First-principles data

Bi₂MgSr₂ (Cmc2₁, no. 36), (110) facet, 9.4 Å slab / r²SCAN+D3(BJ)-ATM / E_surf: 0.86 J m⁻²
AlAg₈ (I4/mmm, no. 139), (100) facet, 4.3 Å slab / r²SCAN / calculated energy gap: 0.00 eV
PdBaS₂ (Cmcm, no. 63), (110) facet, 5.7 Å slab / LDA / VBM depth below vacuum: 3.64 eV
ordered Ba₀.₅Sr₀.₂₅Ca₀.₂₅ (P4mm, no. 99), (110) facet, 6.8 Å slab / r²SCAN+D3(BJ)-ATM+SOC / E_vac − EF: 2.37 eV
Ti4C2SbP (P-6m2), (11-20) surface, 4.8 Å film / r²SCAN / density of states N(E) averaged over approximately EF ± 0.2 eV: 0.484 states/eV per atom
InCuPdRh (F4̄3m, no. 216) / HSE06 / incompressibility: 162 GPa
YSeF (P63/mmc), (10-10) surface, 10.5 Å film / vdW-DF3-opt1 (remark: doubtful: it includes the strain energy of another functional's geometry) / E_surf: 1.08 J m⁻²
ordered Cd₀.₂Hg₀.₈Te (I4̄, no. 82), Sb_{Te} center (next to 4 Hg), 1/15 substitution / r²SCAN (remark: doubtful) / total magnetic moment per cell: 0.243 Bohr magnetons / highest spin moment of any atom: 0.031 Bohr magnetons
BeZn2STe2 (P63mc) / MACE-MPA-0 (machine-learned potential) / incompressibility: 49 GPa
Sc2ZrNi4Si4 (Immm), Ga substituting for Si (6-fold site), 1 in 16 / r²SCAN / a: 3.827 angstrom / cell length b: 6.425 angstrom / length of lattice vector c: 12.62 angstrom / average nearest-neighbor distance at the 6-coordinate dopant site: 2.414 angstrom / relative variation of the volume per atom: 0.522 %
Sn₂HgSr₄ (R3̄m, no. 166), Bi_{Sn} center, 1/8 substitution / r²SCAN / highest spin moment of any atom: 0.047 Bohr magnetons
FeNiTe, sheet / PBEsol / density of states N(E) averaged over approximately EF ± 0.4 eV: 0.732 states/eV per atom / electron spin polarization in an energy window around EF: -16.83 % / highest spin moment of any atom: 2.375 Bohr magnetons
GaZn₂PN₄ (Pmn2₁, no. 31) / MGGAC / electron effective mass m*: 0.30 m_0
InAgTe₄ (P1̄, no. 2) / MACE-MPA-0 (machine-learned potential) / V/N: 31.2 Å^3/atom
Sc4BBr3Cl2 (P-1), Se substituting for Br (site 1 of 2), 1 in 9 / PBEsol / density of states N(E) averaged over approximately EF ± 0.4 eV: 0.384 states/eV per atom
ZrHfN₂O (I4mm, no. 107), (100) facet, 4.0 Å slab / PBEsol / VBM depth below vacuum: 5.02 eV
K2NaZnF6 (I4/m), Sr substituting for K, 1 in 6 / SG4 / density of states N(E) averaged over approximately EF ± 0.4 eV: 0.540 states/eV per atom
Rh₂Ca₂SiGeN₂ (P2₁/m, no. 11) / PBEsol / density of states N(E) averaged over approximately EF ± 0.4 eV: 0.210 states/eV per atom
FrK2H3 (P-3m1), (11-20) surface, 8.3 Å film / r²SCAN / VBM depth below vacuum: 3.40 eV
stannite SnZnAg₂S₄, Ta_{Sn} center, 1/4 substitution / SCAN (remark: doubtful: the moment doesn't fit the electron count, so bands are partly filled on this k-mesh) / total magnetic moment per cell: 0.777 Bohr magnetons / highest spin moment of any atom: 0.488 Bohr magnetons
3R-CuLaO₂, vanadium incorporated on the copper sublattice, 1/8 substitution / PBEsol0 (remark: doubtful: differences from other cells or methods may come from unequal k-meshes, smearings or other settings) / highest spin moment of any atom: 1.499 Bohr magnetons
Sr₄PSe₂ (P2₁/m, no. 11), C_{P} center, 1/4 substitution / r²SCAN / density of states N(E) averaged over approximately EF ± 0.4 eV: 0.357 states/eV per atom
BiSO₃F (P2₁/m, no. 11), (100) facet, 9.1 Å slab / HSE06 / calculated lowest direct band-gap energy E_dir: 4.990 eV
Sc₈C₃NS₃ (R3̄m, no. 166), C_{S}⁰ center, 30-atom cell, μi = μi(pure element) / HSE06 (remark: doubtful: it includes the strain energy of another functional's geometry) / defect formation energy: 4.06 eV
L12 AgPt₃ (Pm3̄m, no. 221) / PBEsol / calculated energy gap: 0.00 eV
Sn₂GaY₆ (P6̄2m, no. 189) / SevenNet-l3i5 (machine-learned potential) / polycrystalline shear modulus in the Voigt-Reuss-Hill approximation: 18.36 GPa / E_VRH: 49.93 GPa / second-order elastic constant C11: 91.42 GPa / second-order elastic constant C12: 49.64 GPa / second-order elastic constant C13: 51.23 GPa / second-order elastic constant C33: 60.77 GPa
SnMnSe₄ (P2/m, no. 10) / HSE06 / calculated energy gap: 0.00 eV
MoCoGa (I4mm), (110) surface, 13.7 Å film / vdW-DF2 (remark: doubtful: it includes the strain energy of another functional's geometry) / E_surf: 1.34 J m⁻²
CaMg5Sc4 (P4/mmm), neutral Mg vacancy (site 2 of 3), 40-atom cell, from the pure elements / PBEsol / defect formation energy: 1.49 eV
Ag3AuSe2 (R32) / PET-OMAD-S (machine-learned potential) / E_f: -0.02 eV atom⁻¹ [lab value: Ag3AuSe2 (I4132): formation enthalpy -0.1333 eV/atom (powder, 298.15 K, EMF of solid-state galvanic cells)]
MgIrP (P21/c), (010) surface, 7.7 Å film / r²SCAN / E_vac − EF: 4.31 eV
Pd2AuSn (P4/mmm) / vdW-DF2 / density of states N(E) averaged over approximately EF ± 0.4 eV: 0.514 states/eV per atom